DFT results

Compound  Space group  Method  Remark  Volume per atom [Å3/atom]  experiment
SnPbSi4Ge6  Cm  SevenNet-0 (machine-learned potential)  -  24.9  -
ordered Al0.5In0.5P3O9  P1, no. 1  PBE+D3  -  12.4  -
K2Pd3Te4  Fddd, no. 70  MACE-MPA-0 (machine-learned potential)  -  30.6  -
ordered Ga0.5In0.5As0.375P0.125Sb0.5  P3m1, no. 156  PBE  -  29.4  -
ordered TiGe0.5Si1.5  P2/c, no. 13  PBEsol  -  14.3  -
ScTlS2  P63/mmc, no. 194  PET-OMAD-S (machine-learned potential)  -  22.2  -
CsCl-type KBr  -  PBEsol  -  30.1  KBr (Fm-3m): volume = 35.94 Å³/atom (diffraction)
ordered AlTe0.5Se0.5  R3m, no. 160  PBE+D3(BJ)  -  27.4  -
YInAl2O6  R32  PBEsol  -  10.0  -
ordered AgBr0.75Cl0.25  Pm-3m, no. 221  PET-OMAD-S+D3(BJ) (machine-learned potential)  -  21.3  -
MoCr2Si6  C222  PET-OMat-S (machine-learned potential)  -  12.5  -
Pd  Fm-3m  r²SCAN+SOC  -  14.9  volume = 14.71 Å³/atom (diffraction)
ordered Hf0.5Ti0.5O2  P2/c, no. 13  PBE+U  -  13.2  -
hexagonal GeO2  -  r²SCAN  -  13.6  volume = 13.54 Å³/atom (298 K, diffraction)
chalcopyrite ZnSnAs2  -  PBEsol  -  25.1  volume = 25.04 Å³/atom (diffraction)
MnCoSn2  Fm-3m, no. 225  PBEsol  not the ground state  15.7  -
Si5C  I-4m2  PBEsol  -  16.4  -
Bi3Y2LuO9  P31m, no. 157  SevenNet-0 (machine-learned potential)  -  14.6  -
Ge2BiSbTe2Se3  Cm, no. 8  LDA  -  27.2  -
ordered K0.5Rb0.5LaSn2O6  I4/mmm, no. 139  SevenNet-0 (machine-learned potential)  -  13.9  -
Ta2NbN3  P-62c, no. 190  PBEsol  -  11.2  -
Sc2TiSiO7  Cm  PBEsol  -  12.2  -
ordered Ga0.5In0.5As0.5Sb0.5  P3m1, no. 156  PBEsol  -  28.3  -
Hg2Zn3S5  R3m  PET-OMat-S (machine-learned potential)  -  22.8  -
Hf4AuZn  C2/m  PBEsol  -  19.5  -
epsilon-Ag3Sn  -  PBEsol  -  18.2  volume = 18.49 Å³/atom (diffraction)
β-Ge3N4  P63/m  PET-OMat-S+D3(BJ) (machine-learned potential)  -  12.5  -
Co4Cu  Immm, no. 71  LDA  -  10.2  -
Ag2S  Cmcm, no. 63  PET-OMat-S (machine-learned potential)  -  22.8  Ag2S (P21/c): volume = 18.93 Å³/atom (diffraction)
NbC  P63/mmc, no. 194  PET-MAD-S 1.6 (machine-learned potential)  -  11.4  NbC (Fm-3m): volume = 11.16 Å³/atom (diffraction)
Fe3Co2Pt  Cmmm, no. 65  PBEsol  -  11.7  -
MoO3  P4/nmm, no. 129  PBE  -  14.7  MoO3 (Pnma): volume = 12.68 Å³/atom (diffraction)